Formula; Symmetry; Theory; Remark; Result; experiment
ThCr2Si2-type Pd2LaAs2; -; rev-vdW-DF2; -; "longitudinal speed of sound 4.23 km/s; transverse speed of sound 2.04 km/s; Debye temperature 252 K"; Debye temperature 261 K (ThCr2Si2 type, collapsed tetragonal, calorimetric)
alpha-tantalum metal; -; r2SCAN+D4; -; bulk modulus 205 GPa; bulk modulus 193 GPa
bixbyite lanthanum(III) oxide; -; rVV10; -; formation energy -3.62 eV per atom; La2O3 (P-3m1): formation enthalpy -1790 kJ/mol (298 K, thermochemical tables)
zircon-type LuVO4; I41/amd; rVV10; without LO-TO splitting; highest zone-center phonon 881 cm⁻¹; highest zone-centre phonon 899 cm⁻¹ (Raman)